First-principles data

crystal; space group; system; method; result; measured
tetragonal zircon BiVO4; I41/amd; -; WC; theoretical smallest direct gap 2.439 eV; -
ordered In₀.₅Al₀.₅As₀.₂₅P₀.₂₅Sb₀.₅; Pmm2; ε_[100] = -1.5%, uniaxial; DFT-PBE; "energy relative to the unstrained cell 1.605 meV/atom; uniaxial stress, positive in tension -1.145 GPa"; -
beta-potassium carbonate; -; ε_[010] = +1%, uniaxial; DFT (r2SCAN); volume 16 Å³/atom; unstrained K2CO3 (P21/c): volume = 15.71 Å³/atom (diffraction)
In₃Na₅O₄; P2; -; DFT (r2SCAN); density of states within about 0.4 eV of the Fermi level 0.112 states/eV per atom; -
ilmenite sodium bismuthate; -; -; DFT-PBE; mean electron mass 0.36 m_e; -
NbV₃O₈; Pmmm; shear strain of +1.5% between the [100] and [010] directions; DFT-PBEsol; net moment 0.3 μB/atom; -
Hg₃SeTe₂; C222₁; -; WC; volume 34 Å³/atom; -
PtRu₂Ni; P6̄m2; -; WC; theoretical band gap 0.0 eV; -
BaSrTi2O6; Fm-3m; +3% uniaxial strain along [111]; hybrid DFT (HSE06); theoretical smallest direct gap 3.179 eV; BaSrTi2O6 (alloy, Pm-3m): smallest direct gap = 3.96 eV (film, optical transmittance)
CdSnO₂; -; two-dimensional (2D) nanosheet; DFT-PBE; ionization energy 4.7 eV; -
Ag₂Fe₂Si₂O₇; Ama2; -; PBE+U; net moment 0.0 μB/atom; -
HfMo₅N₆; P3̄1m; -; DFT-PBE; density of states within about 0.4 eV of the Fermi level 0.480 states/eV per atom; -
Sn3Ge5C2; Imm2; -; DFT-PBE; longest distance from Ge to its first shell of neighbours 2.633 Å; -
LaIrNiAs₂; P3₂21; -; DFT-PBE; volume 20 Å³/atom; -
Al2AsSb; P-4m2; -; DFT (LDA); theoretical smallest direct gap 0.661 eV; -
t-zirconia; -; -; vdW-DF-cx; bulk modulus 202 GPa; ZrO2 (ZrO2 type, 7-coordinated, P21/c): bulk modulus = 210 GPa